First-principles data

Calculations on W3VCrN5 (R3m) (under 3 GPa) with HSE06 hybrid DFT (remark: not the ground state) yield a calculated E_gap of 0.00 eV.

Calculations on MgAgInTe3 (Cm) with evGW0@PBEsol yield a calculated E_gap of 1.22 eV.

Calculations on C8H32B6CrO2 (P21/c) (under 1.5 GPa) with DD-PBE0 (remark: not the ground state; doubtful: the cells may be in different spin or electronic states, so their differences needn't come from the stated change) yield a calculated E_gap of 5.35 eV.

With r2SCAN meta-GGA, we obtain for AuCu2InSn4 (P-3m1) a calculated E_gap of 0.00 eV.

With optB88-vdW, we obtain for Ca2OsBiO6 (R-3) (-2% biaxial strain in the (0001) plane) a calculated E_gap of 0.00 eV.

With LAK, we obtain for rosiaite (PbSb2O6) ((0001)-plane biaxial strain: -4.5%, cell clamped out of plane) a calculated E_gap of 3.31 eV. In the lab, PbSb2O6 (P-31m) shows an optical gap of 3.54 eV (taking the edge as indirect, at an unstated temperature, by diffuse reflectance, on a powder).

With PBEsol+DMFT, we obtain for Cr3Mn (Cmcm) (same cell size and shape as Cr3Ru) a calculated E_gap of 0.00 eV.

With HSE06 hybrid DFT, we obtain for Sr2V2O5 (Pmmm) a calculated E_gap of 0.00 eV.